{"formula": "CN2Ta6", "sg": "No. 162", "case": "P-31m order with 67% unlike pairs", "xc": "rSCAN", "remark": "doubtful: it includes the strain energy of another functional's geometry", "relative energy vs. P312 ordering [meV per atom]": 21.60}
{"formula": "γ-Li3O4P", "xc": "r2SCAN meta-GGA", "formation energy [eV atom⁻¹]": -2.65, "observed": "Li3O4P (Pmn21): formation enthalpy = -2096 kJ/mol (powder, 298.15 K, evaluated thermochemical data)"}